Simulation summary

Bi2Ca3Te6 in No. 166 by r²SCAN+rVV10 → modulus of rigidity 21 GPa, Young modulus 53 GPa
Ba2CaUO6 in P21/c by r²SCAN → modulus of rigidity 45 GPa, Young modulus 119 GPa
RbCsSe5 in No. 19 by r²SCAN+rVV10 → modulus of rigidity 8 GPa, Young modulus 21 GPa
TiSn2O6 in P42/mnm by r²SCAN+U+rVV10 → modulus of rigidity 104 GPa, Young modulus 271 GPa
MgAg2Hg in I-4m2 by r²SCAN → modulus of rigidity 23 GPa, Young modulus 63 GPa
NiAgF5 in No. 15 by r²SCAN+U → modulus of rigidity 20 GPa, Young modulus 53 GPa
Bi4TeSe2 in R-3m by r²SCAN+D4 → modulus of rigidity 19 GPa, Young modulus 49 GPa
Ru3Ta2Y in No. 123 by r²SCAN → modulus of rigidity 87 GPa, Young modulus 225 GPa
PbCa2Ge2 in No. 127 by r²SCAN → modulus of rigidity 25 GPa, Young modulus 64 GPa
Ni2LuB2C in No. 139 by r²SCAN → modulus of rigidity 85 GPa, Young modulus 224 GPa
Ba2CoGe2O7 in P-421m by r²SCAN+U+rVV10 → modulus of rigidity 34 GPa, Young modulus 89 GPa
CoTe in No. 194 by r²SCAN+rVV10 → modulus of rigidity 48 GPa, Young modulus 122 GPa
NaLi2Pb3 in P6/mmm by r²SCAN → modulus of rigidity 15 GPa, Young modulus 38 GPa
Sc3Te2S2 in R-3m by r²SCAN → modulus of rigidity 24 GPa, Young modulus 58 GPa
KMgBi in P4/nmm by r²SCAN → modulus of rigidity 14 GPa, Young modulus 36 GPa
low-temperature phase BiMn by r²SCAN → modulus of rigidity 26 GPa, Young modulus 67 GPa
C40 NbSi2 in P6222 by r²SCAN → modulus of rigidity 152 GPa, Young modulus 358 GPa [measured: shear modulus 153.2 GPa (single crystal, resonant ultrasound spectroscopy), Young's modulus 362.8 GPa (single crystal, resonant ultrasound spectroscopy)]
AlIn4Zr5 in No. 83 by r²SCAN → modulus of rigidity 56 GPa, Young modulus 142 GPa
MnBaTeO6 in No. 149 by r²SCAN → modulus of rigidity 47 GPa, Young modulus 122 GPa
YGeTe4 in No. 36 by r²SCAN+rVV10 → modulus of rigidity 13 GPa, Young modulus 33 GPa
HgLa3O2 in No. 71 by r²SCAN → modulus of rigidity 32 GPa, Young modulus 84 GPa
Sc3Ni2Ga9 in Immm by r²SCAN → modulus of rigidity 60 GPa, Young modulus 149 GPa
NaCl-type ThC by r²SCAN → modulus of rigidity 78 GPa, Young modulus 196 GPa
La2Sr2O5 in No. 15 by r²SCAN → modulus of rigidity 20 GPa, Young modulus 56 GPa